Computed values

| Formula | Space group | Case | Functional | Result | experiment |
|---|---|---|---|---|---|
| ScFe2SiC | Cmcm | - | r2SCAN | volume 12.4 Å³ per atom | - |
| NaSc6Hf7N14 | R-3 | - | r2SCAN | bulk modulus 230 GPa | - |
| alpha-Ga4GeO8 | - | - | r2SCAN | volume 10.8 Å³ per atom | volume 10.84 Å³/atom (diffraction) |
| Sc3ZrN4 | Pm-3m | interstitial H | r2SCAN | binding energy of one added H atom -1.55 eV; volume that one added H atom takes up 3.3 Å³; change of the cell's net moment with one H atom added 0.00 μB | - |
| ScMnCo | P4_122 | - | r2SCAN | magnetic moment 1.22 μB per atom | - |
| GeAs4Se8 | F-43m | - | r2SCAN+rVV10 | shear modulus 6 GPa; Young's modulus 18 GPa | - |
| Al6TeO12 | R-3 | - | r2SCAN | formation energy -2.73 eV per atom | - |
| Mg4Se3S | Pm-3m | - | HSE06 | calculated least direct gap 2.82 eV; calculated band gap with spin-orbit coupling 2.70 eV | - |
| HfCo2B2 | I4/mmm | compare: mixture | PBEsol against the same mixture relaxed again | energy in PBEsol above the mixture of its competing phases -104 meV per atom | - |
| HfVO5 | P2/c | - | r2SCAN+U | volume 14.1 Å³ per atom | - |
| Th3SiC | Cmcm | interstitial He | r2SCAN | change of the cell's net moment with one He atom added 0.00 μB | - |
| Li3Ga3N4 | I-42m | - | HSE06 | calculated band gap 3.21 eV | - |
| MoNi10B3 | Fm-3m | - | r2SCAN | magnetic moment 0.00 μB per atom | - |
| Ru3Pt2 | R3m | - | r2SCAN | density 16.16 g/cm³; energy above competing phases 21 meV/atom; cohesive energy 6.06 eV/atom; states at Fermi level 0.98 per eV per atom | - |
| Ti12SiN16 | I-43m | - | r2SCAN | volume 10.0 Å³ per atom | - |
| Mg3TeSe2 | Cc | - | r2SCAN+rVV10 | shear modulus 16 GPa; Young's modulus 42 GPa | - |
| LuYBi2 | R-3m | - | r2SCAN | formation energy -1.03 eV per atom | - |
| CoPd2Pt2 | P2/m | (001) surface | r2SCAN | surface energy 1.41 J/m² | - |
| Ta8W7Au6 | C2/m | (0 0 1)-oriented surface | r2SCAN | work function 4.51 eV | - |
| CsNb2Ge2As2 | I4/mmm | - | r2SCAN+rVV10 | volume 21.4 Å³ per atom | - |
| BiInTe2 | Fd-3m | - | r2SCAN | magnetic moment 0.00 μB per atom | - |
| Cu3GaAl8O15 | P1 | - | r2SCAN | magnetic moment 0.00 μB per atom | - |
| Zr18SnC17 | P-31m | - | r2SCAN | volume 13.6 Å³ per atom | - |
| Zn24Be7SnTe32 | P-43m | - | HSEsol | magnetic moment 0.00 μB per atom | - |